First-principles data

We ran rev-vdW-DF2 on InB5N6 (P-62m, no. 189) (4 GPa) and found that its volume is 9.5 Å³/atom.
We ran rSCAN on CdZnS2 (P3m1, no. 156) (P3m1-ordered, unlike-pair fraction 12%) (remark: doubtful: it includes the strain energy of another functional's geometry) and found that its energy of formation is -0.85 eV/atom.
When Hf2SiGeO8 (P2/m, no. 10) is calculated with DFT (PBEsol), the energy of formation is -2.85 eV/atom.
When RuTiAl2 (Fm-3m, no. 225) is calculated with DFT (PBEsol), the volume is 14.3 Å³/atom.
When AgAl5S8 (F-43m, no. 216) (cell parameters taken from AgAl5Se8) is calculated with DFT (PBE), the mean distance to the nearest neighbour is 2.473 Å and the mean distance from the S site to its 4 nearest neighbours is 2.574 Å.
We ran r²SCAN+rVV10 on Ta2WS6 (Cm, no. 8) (biaxially strained by +2% in the (001) plane) and found that its density of states within about 0.2 eV of the Fermi level is 0.520 states/eV per atom.
We ran DFT (PBEsol) on MgZnSnO4 (Imma) and found that its bulk modulus is 159 GPa.
When As (Cmce) (at 0.5 GPa) is calculated with DFT (LDA), the volume is 21.6 Å³/atom. Measurements on As (Cmce) at ambient pressure find a volume of 22.13 Å³/atom (diffraction).
When Cs2Ba3Sr3 (R3m, no. 160) (-2% uniaxial deformation along [0001]) is calculated with DFT (PBE), the volume is 65.9 Å³/atom.
When 1T-TiSSe (P3m1, no. 156) is calculated with TPSS, the calculated band gap is 0.00 eV.
When Sr2TiNbO6 (P4/mmm, no. 123) (+1.6% uniaxial deformation along [110]) is calculated with optB88-vdW, the density of states within about 0.2 eV of the Fermi level is 0.199 states/eV per atom.
When Y2ScBN4 (P2/m, no. 10) is calculated with DFT (PBEsol), the lowest optical phonon at the zone centre (negative if imaginary) is -649.8 cm⁻¹.
When Hf5NbCN5 (P3m1, no. 156) (4 GPa) is calculated with DFT (r2SCAN), the density of states within about 0.4 eV of the Fermi level is 0.286 states/eV per atom.
When W2Se3S (Cm, no. 8) is calculated with r²SCAN+D3(BJ), the energy of formation is -0.70 eV/atom.
We ran MACE-MPA-0 (machine-learned potential) on corundum-type gallium sesquioxide (+2.4% uniaxial deformation along [0001]) and found that its volume is 10.1 Å³/atom. As measured, unstrained Ga2O3 (C2/m) has a volume of 10.44 Å³/atom (273 K, diffraction).
When PdAuIn4Sb4 (C222, no. 21) is calculated with DFT (PBEsol), the density is 8.526 g/cm³, the mean distance to the nearest neighbour is 2.790 Å, the lattice constant a is 6.366 Å, the lattice constant b is 11.83 Å, the lattice constant c is 6.465 Å and the mean distance from the In site to its 4 nearest neighbours is 2.939 Å.